PtPdSi (platinum palladium silicide) (C2/m, #12), substitutional Zn impurity at the Pd site, 1 out of 8 by PBEsol -> length of lattice vector a 6.948 Å, lattice parameter b 4.010 Å, cell length c 6.964 Å, ⟨dNN⟩ (dopant site, 10-fold coordination) 2.677 Å, per-atom volume change ΔV/V0 0.333 %
ordered W0.5Mo0.5S2 (Pm, #6) by PBE+D3(BJ) -> length of lattice vector a 5.465 Å, lattice parameter b 3.155 Å, cell length c 6.278 Å, D_calc 6.540 g/cm3, mean nearest-neighbour distance 2.402 Å, conventional unit cell angle β 106.9 deg
CdZn2Te3 (cadmium zinc telluride) (P63mc, #186), substitutional Al impurity at the Zn site (site 1 of 2), 1 out of 12 by r2SCAN -> length of lattice vector a 4.445 Å, cell length c 21.80 Å, ⟨dNN⟩ (dopant site, 4-fold coordination) 2.709 Å, per-atom volume change ΔV/V0 1.144 %
ordered LiMg0.75Cd0.25 (R-3m, #166) by r2SCAN -> length of lattice vector a 4.759 Å, cell length c 23.34 Å
wurtzite mercuric selenide by PBEsol -> length of lattice vector a 4.346 Å, cell length c 7.105 Å, D_calc 7.990 g/cm3, mean nearest-neighbour distance 2.660 Å, shortest interatomic distance 2.660 Å [experiment: HgSe (cubic, F-43m): density = 8.21 g/cm³ (298 K)]
strontium disulfide (I4/mcm, #140), substitutional P impurity at the S site, 1 out of 16 by r2SCAN -> length of lattice vector a 6.113 Å, cell length c 7.763 Å, mean shortest interatomic distance from the doping site 2.101 Å, per-atom volume change ΔV/V0 0.547 %
Pt2PbO4 (platinum lead oxide) (P-1, #2), substitutional Cu impurity at the Pt site (site 3 of 4), 1 out of 8 by PBEsol -> length of lattice vector a 5.584 Å, lattice parameter b 6.129 Å, cell length c 6.559 Å, ⟨dNN⟩ (dopant site, 4-fold coordination) 1.922 Å, per-atom volume change ΔV/V0 -1.087 %
Ti5Si3C (P63/mcm, #193), substitutional Zr impurity at the Ti site (8-fold site), 1 out of 20 by PBEsol -> length of lattice vector a 7.436 Å, cell length c 5.153 Å, ⟨dNN⟩ (dopant site, 8-fold coordination) 2.659 Å, per-atom volume change ΔV/V0 1.494 %
CuAu-ordered Ga2SbAs (P-4m2), Zn substituting for Ga, 1 in 16 by PBE -> length of lattice vector a 4.222 Å, cell length c 5.989 Å, ⟨dNN⟩ (dopant site, 4-fold coordination) 2.561 Å, per-atom volume change ΔV/V0 -0.426 %
bcc Fe (Im-3m), Mo substituting for Fe, 1 in 32 by PBEsol (remark: doubtful) -> length of lattice vector a 2.801 Å, ⟨dNN⟩ (dopant site, 8-fold coordination) 2.460 Å, per-atom volume change ΔV/V0 1.635 %
MoSiC2 (P3m1, #156), substitutional Fe impurity at the Mo site (site 1 of 2), 1 out of 8 by PBEsol -> length of lattice vector a 3.081 Å, cell length c 10.89 Å, ⟨dNN⟩ (dopant site, 4-fold coordination) 1.890 Å, per-atom volume change ΔV/V0 -1.597 %
HfPtGe2 (Pmn21) by PBEsol -> length of lattice vector a 3.813 Å, lattice parameter b 5.767 Å, cell length c 6.382 Å, D_calc 12.28 g/cm3, mean nearest-neighbour distance 2.614 Å, shortest interatomic distance 2.574 Å
AlB2P3 (P3m1, #156) by PBE -> length of lattice vector a 3.415 Å, cell length c 8.643 Å
ScLiSn intermetallic (F-43m, #216), substitutional Cd impurity at the Li site, 1 out of 8 by PBE -> length of lattice vector a 6.375 Å, ⟨dNN⟩ (dopant site, 8-fold coordination) 2.871 Å, per-atom volume change ΔV/V0 2.259 %
BaCaNb2O6 (barium calcium niobium oxide) (P4mm, #99), substitutional Na impurity at the Ca site, 1 out of 4 by PBE -> length of lattice vector a 5.763 Å, cell length c 4.081 Å, ⟨dNN⟩ (dopant site, 4-fold coordination) 2.688 Å, per-atom volume change ΔV/V0 -0.721 %
fcc platinum, substitutional Zn, 1 out of 27 by PBEsol -> length of lattice vector a 3.910 Å, ⟨dNN⟩ (dopant site, 12-fold coordination) 2.737 Å, per-atom volume change ΔV/V0 -0.461 %
Cd2ZnTe3 (cadmium zinc telluride) (P3m1, #156), substitutional Hg impurity at the Cd site (site 1 of 2), 1 out of 8 by PBEsol -> length of lattice vector a 4.478 Å, cell length c 11.01 Å, ⟨dNN⟩ (dopant site, 4-fold coordination) 2.794 Å, per-atom volume change ΔV/V0 0.214 %
θ-Al2O3 (C2/m), Zr substituting for Al (4-fold site), 1 in 12 by LDA -> length of lattice vector a 11.64 Å, lattice parameter b 2.902 Å, cell length c 5.814 Å, ⟨dNN⟩ (dopant site, 4-fold coordination) 2.026 Å, per-atom volume change ΔV/V0 2.871 %
ZrTi2N3 (zirconium titanium nitride) (I4/mmm, #139) by PBE -> length of lattice vector a 3.108 Å, cell length c 13.14 Å
NaLaAg2Zn2 intermetallic (Cm, #8) by PBEsol -> length of lattice vector a 10.40 Å, lattice parameter b 4.668 Å, cell length c 7.244 Å, D_calc 6.601 g/cm3, mean nearest-neighbour distance 2.770 Å, conventional unit cell angle β 133.3 deg
antifluorite Mg2Sn (Fm-3m), Al substituting for Sn, 1 in 8 by PBEsol -> length of lattice vector a 6.725 Å, ⟨dNN⟩ (dopant site, 8-fold coordination) 2.835 Å, per-atom volume change ΔV/V0 -0.729 %
ordered W0.75Mo0.25Si2 (Pmmm, #47), substitutional In impurity at the Si site (next to 5 Si and 5 W), 1 out of 16 by PBE -> length of lattice vector a 3.246 Å, lattice parameter b 6.502 Å, cell length c 7.987 Å, ⟨dNN⟩ (dopant site, 10-fold coordination) 2.728 Å, per-atom volume change ΔV/V0 2.866 %
ordered Ta0.75Nb0.25C (P4/mmm, #123) by PBE -> length of lattice vector a 3.164 Å, cell length c 8.963 Å
stannite CCdTS by r2SCAN -> length of lattice vector a 5.581 Å, cell length c 10.88 Å [experiment: a = 5.586 Å (298 K)]
Li2AgIn intermetallic (F-43m, #216), substitutional Cu impurity at the Ag site, 1 out of 8 by PBEsol -> length of lattice vector a 6.456 Å, ⟨dNN⟩ (dopant site, 8-fold coordination) 2.726 Å, per-atom volume change ΔV/V0 -1.361 %
Nb2CO (R-3m) by PBE -> length of lattice vector a 3.182 Å, cell length c 15.84 Å, D_calc 7.671 g/cm3, mean nearest-neighbour distance 2.209 Å, shortest interatomic distance 2.150 Å
calcium cyanamide (R-3m, #166) by r2SCAN -> length of lattice vector a 3.689 Å, cell length c 14.83 Å [experiment: a = 3.701, c = 14.714 Å (diffraction)]
MgZnTe2 (Cm), Ag substituting for Mg (site 1 of 2), 25% Ag by PBE -> length of lattice vector a 14.91 Å, lattice parameter b 4.426 Å, cell length c 7.771 Å, ⟨dNN⟩ (dopant site, 4-fold coordination) 2.788 Å, per-atom volume change ΔV/V0 -1.002 %
CdHgTe2 (R3m) by PBE -> length of lattice vector a 4.697 Å, cell length c 22.99 Å
magnesium metal (R-3m, #166) by PBEsol -> length of lattice vector a 3.166 Å, cell length c 23.36 Å, D_calc 1.791 g/cm3, mean nearest-neighbour distance 3.166 Å, shortest interatomic distance 3.166 Å [experiment: Mg (hcp, P63/mmc): density = 1.745 g/cm³ (293 K)]
Hf3Sn3N8 (hafnium tin nitride) (R-3m, #166) by PBEsol -> length of lattice vector a 6.394 Å, cell length c 15.57 Å
MnO, (001) film, about 11 Å thick by PBEsol (remark: not the ground state) -> length of lattice vector a 3.068 Å, mean nearest-neighbour distance 2.170 Å, thickness excluding van der Waals radii 8.934 Å